Simulation summary

δ-molybdenum mononitride [P6<sub>3</sub>mc]; optB88-vdW; bulk modulus B<sub>0</sub>: 336 GPa; vs measured: bulk modulus = 360 GPa (polycrystal, ultrasonic velocities)
AlSb [F-43m]; optB88-vdW; bulk modulus B<sub>0</sub>: 50 GPa; vs measured: bulk modulus = 58.2 GPa
tetragonal zircon bismuth vanadate; PBEsol, Reuss's bound, as under hydrostatic pressure; bulk modulus B<sub>0</sub>: 117 GPa; vs measured: BiVO4 (C2/c): bulk modulus = 150 GPa
cubic hafnium(IV) nitride; PET-OMat, Reuss's bound at 300 K, on a structure that the potential relaxed and DFT didn't; bulk modulus B<sub>0</sub>: 187 GPa; vs measured: bulk modulus = 227 GPa (cubic (c-Hf3N4))
CuAs2O4 [P42/mbc]; vdW-DF-cx, Reuss's bound, as under hydrostatic pressure; bulk modulus B<sub>0</sub>: 30 GPa
tetragonal barium titanate [P4mm]; HSE06+D3, Reuss's bound, as under hydrostatic pressure; bulk modulus B<sub>0</sub>: 138 GPa; vs measured: bulk modulus = 161.92 GPa
alpha-bismuth triborate [C2]; B3LYP (remark: it relaxed far from the starting structure); bulk modulus B<sub>0</sub>: 52 GPa; vs measured: bulk modulus = 38 GPa (high-pressure powder XRD)
manganese aluminate spinel [Fd-3m]; r2SCAN+U; bulk modulus B<sub>0</sub>: 199 GPa; vs measured: bulk modulus = 200 GPa (single crystal, Brillouin scattering)
eulytine-type bismuth germanate; B3LYP; bulk modulus B<sub>0</sub>: 44 GPa
BaMn<sub>2</sub>P<sub>2</sub> [I4/mmm]; HSEsol; bulk modulus B<sub>0</sub>: 56 GPa
stibnite antimony trisulfide; vdW-DF-cx, Reuss's bound, as under hydrostatic pressure; bulk modulus B<sub>0</sub>: 31 GPa; vs measured: bulk modulus = 27.2 GPa (300 K, synchrotron powder XRD)
NaVSi2O6 [C2/c]; PBE+D3; bulk modulus B<sub>0</sub>: 114 GPa; vs measured: bulk modulus = 114.7 GPa (single crystal, single-crystal XRD in diamond-anvil cell to 11 GPa)
Lu [P63/mmc]; optB86b-vdW; bulk modulus B<sub>0</sub>: 50 GPa; vs measured: bulk modulus = 47.6 GPa (hcp, 300 K)
RhAs3 [Im-3]; HSEsol; bulk modulus B<sub>0</sub>: 145 GPa; vs measured: bulk modulus = 130 GPa (skutterudite)
chalcopyrite ZnGeP2 [I-42d]; revPBE; bulk modulus B<sub>0</sub>: 70 GPa; vs measured: bulk modulus = 79 GPa (energy-dispersive x-ray diffraction in a diamond anvil cell)
AgAuTe4 [P2/c]; SCAN, Reuss's bound, as under hydrostatic pressure; bulk modulus B<sub>0</sub>: 29 GPa; vs measured: bulk modulus = 41.1 GPa (low-pressure monoclinic P2/c, single crystal, 300 K, high-pressure XRD)
aluminum nitride; SCAN; bulk modulus B<sub>0</sub>: 214 GPa; vs measured: bulk modulus = 201 GPa (ceramic, hot pressed, 1% porosity)
L12 Zr<sub>3</sub>Al; BEEF-vdW; bulk modulus B<sub>0</sub>: 101 GPa
B2 thallium chloride; HSEsol; bulk modulus B<sub>0</sub>: 29 GPa; vs measured: bulk modulus = 23.56 GPa (cubic)
Re<sub>2</sub>P [Pnma]; B3LYP; bulk modulus B<sub>0</sub>: 291 GPa; vs measured: bulk modulus = 304 GPa (powder)
lithium metagermanate [Cmc2<sub>1</sub>]; DFT (PBEsol); bulk modulus B<sub>0</sub>: 72 GPa
LaPdBi [F-43m]; r2SCANh; bulk modulus B<sub>0</sub>: 78 GPa
rutile MnF2 [P42/mnm]; revTPSS; bulk modulus B<sub>0</sub>: 89 GPa; vs measured: bulk modulus = 88.8 GPa (rutile, 300 K, adiabatic, Hill average of single-crystal constants, pulse ultrasonic)
orthorhombic BeSiN2 [Pna21]; BLYP; bulk modulus B<sub>0</sub>: 211 GPa
monticellite (calcium magnesium orthosilicate) [Pnma]; PBEsol, Reuss's bound at 300 K, on the crystal relaxed again in that; bulk modulus B<sub>0</sub>: 100 GPa; vs measured: bulk modulus = 113 GPa (monticellite, single crystal, pressure derivative assumed 4, static compression XRD)
zircon-type holmium orthovanadate; r2SCAN+rVV10; bulk modulus B<sub>0</sub>: 153 GPa; vs measured: bulk modulus = 143 GPa (powder, high-pressure X-ray diffraction in argon)
chalcopyrite silver gallium sulfide; OFR2; bulk modulus B<sub>0</sub>: 73 GPa; vs measured: bulk modulus = 67 GPa (chalcopyrite)
NaSi3BO8 [P-1]; r2SCAN meta-GGA; bulk modulus B<sub>0</sub>: 76 GPa; vs measured: bulk modulus = 68.7 GPa (triclinic feldspar, B ordered in T1o, high-pressure powder X-ray diffraction)
antifluorite lithium oxide; vdW-DF2; bulk modulus B<sub>0</sub>: 80 GPa; vs measured: bulk modulus = 90 GPa (anti-fluorite)
B2 YMg [Pm-3m]; r2SCAN meta-GGA; bulk modulus B<sub>0</sub>: 45 GPa; vs measured: bulk modulus = 42 GPa (Voigt average from measured stiffnesses)
gamma-Ni<sub>31</sub>Si<sub>12</sub>; vdW-DF3-opt2; bulk modulus B<sub>0</sub>: 209 GPa
bcc chromium; optB88-vdW; bulk modulus B<sub>0</sub>: 199 GPa; vs measured: bulk modulus = 160 GPa (bcc)